Computed values

## ThCr2Si2-type Co2LaP2
PBEsol results
calculated bandgap energy: 0.00 eV
experimental value: band gap = 0 eV (a metal, no gap)

## rutile GeO2 (space group P42/mnm), -1% uniaxial strain along [100]
HSE06+D3(BJ) results
calculated bandgap energy: 3.57 eV
experimental value: unstrained GeO2 (rutile, P42/mnm): band gap = 4.68 eV (10 K, optical absorption)